[r²SCAN] CaFeNiP2 (I-4m2): volume dependence of the magnetic moment, ∂ln m/∂ln V = 1.02, bulk modulus = 51.4 GPa
[r²SCAN] Cs7Au5O2 (Immm): volume per atom = 35.9 A^3/atom; vs experimental value: volume 35.40 Å³/atom (diffraction)
[r²SCAN] NaLi2YCl6 (R3, #146): energy offset between the first and second valence bands = 0.00 eV
[r2SCAN+U] La2MgCrO6 (C2/m, #12): average volume of lanthanum atoms by Bader partitioning = 17.4 Å³, average volume of magnesium atoms by Bader partitioning = 4.3 Å³, average volume of chromium atoms by Bader partitioning = 6.5 Å³, average volume of oxygen atoms by Bader partitioning = 12.0 Å³
[r²SCAN] YbAg2 (Imma): g(E_F) = 0.57 per eV per atom
[r2SCAN+rVV10] NiIn2SnTe (P4/mmm, #123): average volume of nickel atoms by Bader partitioning = 15.4 Å³, average volume of indium atoms by Bader partitioning = 22.5 Å³, average volume of tin atoms by Bader partitioning = 24.2 Å³, average volume of tellurium atoms by Bader partitioning = 38.6 Å³
[r2SCAN+U shifted to the HSE06 gap] MnV5(PO4)6 (P1, #1): refractive index n for 589 nm light polarised at 17° to the c axis = 1.78, refractive index at 589 nm for light polarized at 20° to b = 1.86, RI at 589 nm (vibration direction 38° from a) = 1.90
[r²SCAN] Ru4Al3Si (P4/mmm, #123): resistivity–mean free path product along the worst axis = 10.1 ×10⁻¹⁶ Ω m²